With DFT-LDA, we obtain for In2PAs (P3m1) (remark: doubtful: the k-mesh, or the interpolation on it, may be too coarse) a shear modulus (Hill average) of 25.36 GPa, a Young's modulus (Hill average) of 67.12 GPa, an elastic constant C11 of 100.4 GPa, an elastic constant C12 of 55.62 GPa, a Poisson's ratio (Hill average) of 0.323 and a Vickers hardness (empirical estimate) of 3.829 GPa.

Calculations on GaMo₄Te₈ (F-43m, #216) with PET-OMat-S (machine-learned potential) yield a shear modulus (Hill average) of 40.52 GPa, a Young's modulus (Hill average) of 99.54 GPa, an elastic constant C11 of 111.3 GPa, an elastic constant C12 of 35.90 GPa and an elastic constant C44 of 42.53 GPa.

With SevenNet-l3i5 (machine-learned potential), we obtain for CaF2-type nickel disilicide a shear modulus (Hill average) of 17.16 GPa, a Young's modulus (Hill average) of 49.65 GPa, an elastic constant C11 of 169.9 GPa, an elastic constant C12 of 147.7 GPa, an elastic constant C44 of 22.97 GPa and a Poisson's ratio (Hill average) of 0.447.

With MACE-MPA-0 (machine-learned potential), we obtain for ordered Ta₀.₂₅Nb₀.₇₅P (R-3m, #166) a shear modulus (Hill average) of 81.44 GPa, a Young's modulus (Hill average) of 207.9 GPa, an elastic constant C11 of 252.9 GPa, an elastic constant C12 of 75.87 GPa, an elastic constant C13 of 128.1 GPa and an elastic constant C33 of 227.6 GPa.

With MACE-MPA-0 (machine-learned potential), we obtain for PtCo₂RuSi₈ (Pmmm, #47) a shear modulus (Hill average) of 33.28 GPa and a Young's modulus (Hill average) of 93.39 GPa.

With SevenNet-l3i5 (machine-learned potential), we obtain for Bi2CS (Cm) (remark: doubtful: this method may have relaxed the cell to another structure than the given one) a shear modulus (Hill average) of 44.90 GPa, a Young's modulus (Hill average) of 119.7 GPa, a Poisson's ratio (Hill average) of 0.333, a longitudinal speed of sound in a polycrystal of 4.453 km/s, a transverse speed of sound in a polycrystal of 2.228 km/s and an elastic Debye temperature of 268.8 K.

In experiments on HfO2 (P21/c), the shear modulus is 109.2 GPa (powder, sonic resonance at room temperature). In experiments on HfO2 (monoclinic, P21/c), the Young's modulus is 240 GPa (298 K). Calculations on cubic hafnium oxide (Fm-3m, #225) with DFT-LDA yield a shear modulus (Hill average) of 125.5 GPa, a Young's modulus (Hill average) of 329.0 GPa, an elastic constant C11 of 617.8 GPa, an elastic constant C12 of 124.8 GPa and an elastic constant C44 of 77.03 GPa.

With PET-OMat-S (machine-learned potential), we obtain for vacancy-ordered double perovskite Cs2SnCl6 (Fm-3m) a shear modulus (Hill average) of 4.36 GPa, a Young's modulus (Hill average) of 11.09 GPa, an elastic constant C11 of 12.80 GPa, an elastic constant C12 of 5.84 GPa, an elastic constant C44 of 5.06 GPa and a Poisson's ratio (Hill average) of 0.273.